DFT results

Crystal  Space group  System  Functional  Remark  Result  experiment
TiGe2SiO8  Cmmm  -  r²SCAN  -  ρ 5.239 g/cm^3; ⟨d_NN⟩ 1.838 Å; cell parameter a 6.194 Å; unit-cell parameter b 6.247 Å; c lattice constant 5.721 Å; ⟨d⟩ from the Ti site to its 6 NNs 1.943 Å  -
Mn-Cu-Ga compound Mn2CuGa  F-43m  -  PBEsol  -  ρ 8.274 g/cm^3; ⟨d_NN⟩ 2.512 Å; cell parameter a 5.801 Å; ⟨d⟩ from the Ga site to its 8 NNs 2.512 Å  -
Co-Cu compound CoCu7  P-6m2  -  r²SCAN  -  ρ 9.111 g/cm^3; ⟨d_NN⟩ 2.519 Å; cell parameter a 5.047 Å; c lattice constant 4.162 Å; ⟨d⟩ from the Co site to its 12 NNs 2.531 Å  -
Fe-Pt-Mn-Ni compound Fe2PtMn2Ni2  C2/m  -  PBEsol  -  ρ 10.53 g/cm^3; ⟨d_NN⟩ 2.480 Å; cell parameter a 8.500 Å; unit-cell parameter b 3.465 Å; c lattice constant 5.763 Å; β (conventional cell) 96.94 degrees  -
manganese niobium oxide MnNbO3  R-3c  -  r²SCAN  -  ρ 5.594 g/cm^3; ⟨d_NN⟩ 2.039 Å; cell parameter a 5.363 Å; c lattice constant 14.01 Å; ⟨d⟩ from the Mn site to its 3 NNs 2.038 Å  -
V3MnSe8  R-3m  -  r2SCAN+rVV10  not the ground state  ρ 5.455 g/cm^3; ⟨d_NN⟩ 2.486 Å; cell parameter a 6.880 Å; c lattice constant 18.70 Å; ⟨d⟩ from the V site to its 6 NNs 2.501 Å  -
gold platinum silicide Au3Pt4Si  P4/mmm  under 9 GPa  r²SCAN  -  ρ 19.15 g/cm^3; ⟨d_NN⟩ 2.681 Å; mean first-shell distance at the Pt site 2.791 Å  -
HSbTe2  C2/m  -  r2SCAN+D3(BJ)  -  ρ 5.501 g/cm^3; ⟨d_NN⟩ 2.224 Å; cell parameter a 16.14 Å; unit-cell parameter b 4.336 Å; c lattice constant 6.610 Å; β (conventional cell) 99.38 degrees  -
PSO  I4/mmm  -  r²SCAN  -  ρ 3.235 g/cm^3; ⟨d_NN⟩ 2.030 Å; cell parameter a 3.465 Å; c lattice constant 13.52 Å; ⟨d⟩ from the P site to its 4 NNs 2.038 Å  -
NbPt2SSe5  P3m1  -  r2SCAN+rVV10  -  ρ 7.746 g/cm^3; ⟨d_NN⟩ 2.521 Å; cell parameter a 3.621 Å; c lattice constant 17.18 Å; ⟨d⟩ from the Nb site to its 6 NNs 2.627 Å  -
UNiGa5  P4/mmm  -  PBEsol  not the ground state  ρ 9.187 g/cm^3; ⟨d_NN⟩ 2.593 Å; cell parameter a 4.180 Å; c lattice constant 6.675 Å; ⟨d⟩ from the Ni site to its 8 NNs 2.465 Å  a = 4.231, c = 6.774 Å (diffraction)
bismuth molybdenum oxide Bi2MoO6  I-42m  -  PBEsol  -  ρ 7.239 g/cm^3; ⟨d_NN⟩ 2.036 Å; cell parameter a 4.202 Å; c lattice constant 15.85 Å; ⟨d⟩ from the Bi site to its 6 NNs 2.374 Å  Bi2MoO6 (koechlinite, Pca21): density = 8.29 g/cm³ (calculated from X-ray cell)
vanadium bismuth oxide VBiO3  Pm-3m  -  r²SCAN  not the ground state  ρ 8.717 g/cm^3; ⟨d_NN⟩ 2.104 Å; cell parameter a 3.885 Å; ⟨d⟩ from the V site to its 6 NNs 1.943 Å  -
Ga2B2N3As  Imm2  -  r2SCAN+rVV10  -  ρ 4.827 g/cm^3; ⟨d_NN⟩ 1.726 Å; cell parameter a 3.071 Å; unit-cell parameter b 11.73 Å; c lattice constant 5.311 Å; ⟨d⟩ from the Ga site to its 3 NNs 1.846 Å  -
InGaPSb  P3m1  -  PBEsol  -  ρ 5.228 g/cm^3; ⟨d_NN⟩ 2.479 Å; cell parameter a 4.219 Å; c lattice constant 6.951 Å; ⟨d⟩ from the P site to its 4 NNs 2.520 Å  -
chromium cobalt sulfide CrCo3S6  R-3  -  PBEsol  -  ρ 4.964 g/cm^3; ⟨d_NN⟩ 2.223 Å; cell parameter a 5.765 Å; c lattice constant 14.68 Å; ⟨d⟩ from the Co site to its 6 NNs 2.238 Å  -
NiAg3Al3  R3m  -  r²SCAN  -  ρ 7.089 g/cm^3; ⟨d_NN⟩ 2.661 Å; cell parameter a 2.861 Å; c lattice constant 45.91 Å; ⟨d⟩ from the Ni site to its 12 NNs 2.712 Å  -
Rh2Al3  P-3m1  -  r²SCAN  -  ρ 6.241 g/cm^3; ⟨d_NN⟩ 2.498 Å; cell parameter a 4.159 Å; c lattice constant 5.094 Å; shortest Rh–X distance (X any atom) 2.490 Å  -
La3Si4Sn2  C2/m  -  r²SCAN  -  ρ 5.667 g/cm^3; ⟨d_NN⟩ 2.698 Å; cell parameter a 12.16 Å; unit-cell parameter b 4.188 Å; c lattice constant 9.091 Å; β (conventional cell) 104.0 degrees  -
manganese niobium telluride Mn2NbTe4  C2/m  -  r²SCAN  -  ρ 6.564 g/cm^3; ⟨d_NN⟩ 2.809 Å; cell parameter a 14.45 Å; unit-cell parameter b 3.982 Å; c lattice constant 7.239 Å; β (conventional cell) 120.0 degrees  -
Cu-Ni-Sn compound Cu4NiSn  C2  -  r²SCAN  -  ρ 9.299 g/cm^3; ⟨d_NN⟩ 2.561 Å; cell parameter a 8.011 Å; unit-cell parameter b 4.537 Å; c lattice constant 4.945 Å; β (conventional cell) 120.9 degrees  -
RaSrSTe  P2/m  Pm-ordered, unlike-pair fraction 67%  HSE06  -  ρ 5.286 g/cm^3; ⟨d_NN⟩ 3.275 Å  -
zirconium nickel germanide ZrNi3Ge2  P6_3/mmc  -  r²SCAN  -  ρ 8.294 g/cm^3; ⟨d_NN⟩ 2.431 Å; cell parameter a 3.959 Å; c lattice constant 12.17 Å; ⟨d⟩ from the Zr site to its 14 NNs 2.938 Å  -
indium bismuth selenide In2BiSe  Imma  -  PBEsol  -  ρ 7.896 g/cm^3; ⟨d_NN⟩ 2.974 Å; cell parameter a 8.341 Å; unit-cell parameter b 12.08 Å; c lattice constant 8.644 Å  -